AsPdSe (P2$_1$3)
functional: r2SCAN
unit-cell parameter a: 6.143 Å
measured: a = 6.095 Å (diffraction)

gas-phase ligand exchange Ir(MeCp)(chd) + AlH3 → IrH(chd) + AlH2(MeCp), chd: 1,3-cyclohexadiene
functional: transition-state theory with Eckart tunneling on ωB97M-V//ωB97X-D3(BJ)
remark: not checked against measurements; in ωB97M-V at 300 °C it's limited by the products' separation, so only an upper bound
log₁₀[k$_∞$(100 °C)/(cm³ molec⁻¹ s⁻¹)]: -29.4
log₁₀[k$_∞$(200 °C)/(cm³ molec⁻¹ s⁻¹)]: -24.6
log₁₀[k$_∞$(300 °C)/(cm³ molec⁻¹ s⁻¹)]: -21.4
log₁₀[k$_∞$(400 °C)/(cm³ molec⁻¹ s⁻¹)]: -19.1